Mg3BN3 (P63/mmc), -2% biaxial strain in the (0001) plane
functional: PET-OMat-S (machine-learned potential)
energy relative to the unstrained cell: 6.850 meV/atom
mean in-plane stress, positive in tension: -4.495 GPa

HgZn3Se2Te2 (Cm)
functional: r²SCAN
theoretical band gap: 0.52 eV

ScSeTe (P1)
functional: GGA-PBEsol
volume: 23.2 Å³ per atom

TiV (P21/m)
functional: PET-OMat-S (machine-learned potential)
lowest optical phonon at the zone centre (negative if imaginary): 117.8 cm⁻¹

Ag<sub>2</sub>AsCs<sub>4</sub>P (P-6m2), on the lattice of Cs4Na2PAs
functional: r²SCAN
mean distance to the nearest neighbour: 3.379 Å
mean distance from the Ag site to its 3 nearest neighbours: 3.094 Å

1T-CrSe<sub>2</sub>
functional: r2SCAN+rVV10
density of states within about 0.2 eV of the Fermi level: 0.496 states/eV per atom
mean Fermi velocity: 4.661 10⁵ m/s
spin polarisation near the Fermi level: 52.72 %
largest spin moment on one atom: 2.760 μB

CaO<sub>4</sub>Os (I4<sub>1</sub>/a)
functional: GGA-PBEsol
remark: without LO-TO splitting
highest zone-center phonon frequency: 844 cm⁻¹

Lu2RuP (Amm2)
functional: r²SCAN
volume: 19.4 Å³ per atom

monoclinic InVO4 (C2/m)
functional: r2SCAN+D3(BJ)
remark: without LO-TO splitting
highest zone-center phonon frequency: 981 cm⁻¹
experiment: InVO4 (Cmcm): highest zone-centre phonon = 918 cm⁻¹ (Raman)

FeNiV<sub>4</sub> (P4/mmm)
functional: DFT-LDA
net magnetic moment: 0.00 μB per atom

CaIrCu (Imma)
functional: DFT-LDA
theoretical band gap: 0.00 eV

Br<sub>2</sub>CdCl<sub>2</sub>Cs<sub>2</sub> (I4/mmm)
functional: GGA-PBEsol
volume: 34.6 Å³ per atom

CuK<sub>4</sub>O<sub>2</sub>STl (P4/mmm)
functional: r2SCAN+D3(BJ)
theoretical smallest direct gap: 1.609 eV

HfSe<sub>6</sub>SnZr (R3)
functional: BEEF-vdW
volume: 28.8 Å³ per atom

In<sub>2</sub>PdRh (P4/mmm)
functional: r²SCAN
resistivity from phonons at 300 K (in the basal plane): 17.00 μΩ cm
resistivity from phonons at 300 K (along c): 11.66 μΩ cm
electron-phonon coupling constant λ: 0.539
electrons' mean free path at 300 K: 11.26 nm

Pb<sub>3</sub>S<sub>4</sub>Sn (R-3m), at 4 GPa
functional: r²SCAN
change in volume: -5.944 %